First-principles data

| Compound | Symmetry | Case | Functional | Remark | Result | experiment |
|---|---|---|---|---|---|---|
| W3O5 | Pnma | - | DFT-r2SCAN | - | density 10.54 g/cm3; E_hull (compound itself excluded from the hull) 79 meV/atom; atomization energy per atom 6.66 eV per atom | - |
| LuCo2Zn4 | I4/mmm | (310) surface | DFT-r2SCAN | - | electron work function 4.0 eV | - |
| Mn3CoSb5 | P3m1 | - | r²SCAN+rVV10 | - | formation enthalpy -0.2 eV per atom | - |
| Ta2Mn3Fe | P4/mmm | - | DFT-r2SCAN | - | density 11.59 g/cm3; atomization energy per atom 5.01 eV per atom; total density of states (TDOS) at E_F 0.69 per eV per atom | - |
| CuCoO2 | P-1 | - | r²SCAN+U | - | magnetic moment per atom 0.1 Bohr magnetons per atom | - |
| Ca4SnBi4 | Pc | - | DFT-r2SCAN | - | density 6.11 g/cm3; E_hull (compound itself excluded from the hull) 81 meV/atom; atomization energy per atom 3.06 eV per atom | - |
| Ba2HfOS3 | Cmcm | - | DFT-r2SCAN | - | magnetic moment per atom 0.0 Bohr magnetons per atom | - |
| V2MoO8 | P21/m | - | DFT-HSE06 | - | computed VBM–CBM gap 3.1 eV | - |
| V2RuAg | Cmmm | - | DFT-r2SCAN | - | maximum magnetic moment on an individual atom 1.32 μ_B; μ_0M 0.00 T; modulus of the electron spin polarization P(E_F) 0.00 %; ferromagnetic stabilization energy relative to the lowest competing magnetic order -35 meV per magnetic atom | - |
| MgMnFe4O8 | R3m | - | r²SCAN+U | - | formation enthalpy -1.9 eV per atom | - |
| CoFeSe3 | Pmn21 | - | r²SCAN+rVV10 | - | magnetic moment per atom 0.0 Bohr magnetons per atom | - |
| V2AuGe | P-1 | - | DFT-r2SCAN | - | density 10.32 g/cm3; E_hull (compound itself excluded from the hull) 42 meV/atom; atomization energy per atom 4.44 eV per atom; total density of states (TDOS) at E_F 0.42 per eV per atom | - |
| MoPNSe3 | Pm | - | r²SCAN+rVV10 | - | atomic volume 21 Å³ per atom | - |
| LaCr3As3 | P63/mmc | - | r²SCAN+rVV10 | the magnetic order is undecided | maximum magnetic moment on an individual atom 2.89 μ_B; μ_0M 0.23 T; modulus of the electron spin polarization P(E_F) 45 %; ferromagnetic stabilization energy relative to the lowest competing magnetic order -228 meV per magnetic atom | - |
| V2O5 | Cc | - | DFT-r2SCAN | - | atomic volume 13 Å³ per atom | V2O5 (Pmmn): volume 12.65 Å³/atom (diffraction) |
| Co3RhIn4 | Im-3m | - | DFT-r2SCAN | - | modulus of rigidity 60 GPa; Young's modulus (Y) 154 GPa | - |
| LaCdAsO | P4/nmm | - | G0W0 from HSE06 with spin-orbit coupling | - | signed inversion gap at the G0W0 level (negative when bands are inverted) 2.07 eV; G0W0 class margin 2.07 eV | - |
| Rb3SeS2 | P-62m | - | r²SCAN+rVV10 | - | bulk modulus 18 GPa | - |
| Cu2ScAlO4 | Pbcn | - | DFT-r2SCAN | - | density 4.86 g/cm3; E_hull (compound itself excluded from the hull) 46 meV/atom; atomization energy per atom 5.75 eV per atom | - |
| Sc2O2Te | P63/mmc | - | r²SCAN+rVV10 | - | magnetic moment per atom 0.0 Bohr magnetons per atom | - |
| CoGaGe2 | R-3m | - | DFT-r2SCAN | the magnetic order is undecided | maximum magnetic moment on an individual atom 0.55 μ_B; μ_0M 0.00 T; modulus of the electron spin polarization P(E_F) 0.00 %; ferromagnetic stabilization energy relative to the lowest competing magnetic order -3 meV per magnetic atom | - |
| Na3LiFe4O12 | R-3 | - | DFT-r2SCAN | - | formation enthalpy -1.5 eV per atom | - |
| Y2SeF4 | R-3m | - | r²SCAN+rVV10 | - | atomic volume 14 Å³ per atom | - |
| Sc6SbO12 | R-3 | - | DFT-r2SCAN | - | tensile strain at maximum stress 10 %; ideal tensile strength in the [001] direction 13.7 GPa | - |
| Ga2Si | P2/c | - | DFT-r2SCAN | - | atomic volume 20 Å³ per atom | - |
| AlSbO4 | P-421m | - | diffusion Monte Carlo on cohesion (with LDA's fixed nodes, against r²SCAN+rVV10) | - | ΔE_coh (DMC − DFT) -0.07 eV per atom | - |
| Ba4Bi2O | I4mm | - | r²SCAN+rVV10 | - | atomic volume 37 Å³ per atom | - |
| Mg2HgO3 | P-1 | - | r²SCAN+rVV10 | - | density 6.80 g/cm3; E_hull (compound itself excluded from the hull) 54 meV/atom; atomization energy per atom 4.27 eV per atom | - |
| Nb6Mn6BeSi3As2 | P21/m | - | DFT-r2SCAN | - | bulk modulus 169 GPa | - |
| BaGa5Si3 | P-1 | - | DFT-r2SCAN | - | atomic volume 22 Å³ per atom | - |
| GeSi2Te5 | C2/m | - | r²SCAN+rVV10 | - | density 4.68 g/cm3; E_hull (compound itself excluded from the hull) 54 meV/atom; atomization energy per atom 3.30 eV per atom | - |
| TaC2O6 | P1 | - | r²SCAN+rVV10 | - | density 4.35 g/cm3; E_hull (compound itself excluded from the hull) 69 meV/atom; atomization energy per atom 6.50 eV per atom | - |